Calculated properties

We ran HSE06@PBE on the rhombohedral AlGaO3 (0001) surface (#148) (d_slab = 17.9 Å) and found that its calculated Eg is 5.30 eV. Experiment gives AlGaO3 (alloy, R-3c) a band gap of 6.45 eV (film, XPS energy-loss onset). When an isolated sheet of monoclinic Sn2GeSe6 (#12) (layer number N = 1) is calculated with PBE+D3, the calculated Eg is 0.37 eV.